[DFT (r2SCAN)] ThNF (space group Pnma): volume = 15 Å3/atom
[DFT (r2SCAN)] Pt₇AuO₁₆ (space group C2/m): volume = 11 Å3/atom
[r2SCAN+rVV10] LaCI (space group C2/m): volume = 28 Å3/atom
[DFT (r2SCAN)] LiMgPO4 (space group Pnma): volume = 10 Å3/atom; vs observed: volume = 10.05 Å³/atom (diffraction)
[DFT (r2SCAN)] MgZr₂As₃ (space group Immm): volume = 21 Å3/atom
[DFT (r2SCAN)] CdIr₂Se₄ (space group Fd3̄m): volume = 22 Å3/atom
[r2SCAN+rVV10] Pb2Ti7SnO20 (space group Cmm2): volume = 11 Å3/atom
[r2SCAN+rVV10] RhPb₂ (space group I4/mcm): volume = 22 Å3/atom; vs observed: volume = 21.64 Å³/atom (diffraction)
[DFT (r2SCAN)] Li₃AgCl₄ (space group R3m): volume = 28 Å3/atom
[DFT (r2SCAN)] ordered W₀.₅Mo₀.₅C (space group Imm2): volume = 10 Å3/atom
[DFT (r2SCAN)] Ba₄Ta₃O₈N₂ (space group I4/mmm): volume = 15 Å3/atom
[DFT (r2SCAN)] Pd₄As₃Te₂ (space group R3m): volume = 21 Å3/atom
[DFT (r2SCAN)] Heusler Ru₂ZrSn: volume = 17 Å3/atom
[DFT (PBE)] LaIr2Sn2 (space group P4/nmm): volume = 22 Å3/atom
[DFT (r2SCAN)] ZrGaSi (space group Cmcm), without spin polarization: volume = 17 Å3/atom
[r2SCAN+rVV10] MgH₂F₄ (space group Fdd2): volume = 9 Å3/atom